Simulation summary

ScWB$_2$ (Cmcm) | r2SCAN meta-GGA | computed VBM–CBM gap: 0.00 eV
GeSi$_4$Cl$_2$ (P$\bar{3}$m1) | HSE06 hybrid DFT | computed VBM–CBM gap: 1.17 eV
Cs3K(SO4)Te (P21/m) | HSE06 hybrid DFT | computed VBM–CBM gap: 3.35 eV
PbBe$_3$O$_4$ (P$\bar{6}$2c) | HSE06 hybrid DFT | computed VBM–CBM gap: 4.43 eV
KLiSn2 (P-1) | r²SCAN+rVV10 | computed VBM–CBM gap: 0.46 eV
NiAs$_2$O$_6$ (P$\bar{3}$1m) | HSE06 hybrid DFT | computed VBM–CBM gap: 4.83 eV
MgZn$_4$TeO$_8$ (P4$_3$2$_1$2) | HSE06 hybrid DFT | computed VBM–CBM gap: 3.19 eV
TlPa$_7$O$_{19}$ (P$\bar{6}$c2) | HSE06 hybrid DFT | computed VBM–CBM gap: 3.04 eV
KBiTeO$_6$ (P312) | HSE06 hybrid DFT | computed VBM–CBM gap: 3.09 eV
KGdHfO$_4$ (Pbcm) | HSE06 hybrid DFT | computed VBM–CBM gap: 5.55 eV
LiAlSi7C8 (Cm) | HSE06 hybrid DFT | computed VBM–CBM gap: 3.28 eV
Al$_2$Te$_2$Se (Cc) | r²SCAN+rVV10 | computed VBM–CBM gap: 2.36 eV
Li$_3$NbMo$_2$Se$_4$ (P$\bar{1}$) | r²SCANh | computed VBM–CBM gap: 1.80 eV
Sc9ThN10 (P4/m) | r2SCAN meta-GGA | computed VBM–CBM gap: 0.00 eV
Rb4Y2CdHfO8 (Cmce) | r²SCAN+rVV10 | computed VBM–CBM gap: 3.49 eV
CaAl$_2$As$_2$ (P6$_3$/mmc) | r²SCAN+rVV10 | computed VBM–CBM gap: 0.51 eV
α-GeSe (Pnma) | G0W0 with spin-orbit coupling | computed VBM–CBM gap: 1.54 eV [lab value: band gap 1.2 eV (optical)]
Ba$_3$Ru$_4$O$_{16}$ (P$\bar{4}$) | r2SCAN meta-GGA | computed VBM–CBM gap: 0.00 eV
IrVO$_4$ (I4$_1$md) | HSE06 hybrid DFT | computed VBM–CBM gap: 0.27 eV
K2CuNbO3Te (P4/nmm) | HSE06 hybrid DFT | computed VBM–CBM gap: 0.00 eV
Ni$_2$GaSb (Pmn2$_1$) | r²SCAN+rVV10 | computed VBM–CBM gap: 0.00 eV
Sr-åkermanite (Sr2MgSi2O7) (P-421m) | HSE06 hybrid DFT | computed VBM–CBM gap: 6.38 eV [lab value: optical gap 7.0 eV (roughly, between 10 K and room temperature, from the excitation spectra of Eu²⁺)]
KSrCaNClF (P3m1) | r2SCAN meta-GGA | computed VBM–CBM gap: 2.00 eV
Li$_8$Ca$_5$MgSi$_4$N$_{12}$ (C2/m) | r2SCAN meta-GGA | computed VBM–CBM gap: 2.91 eV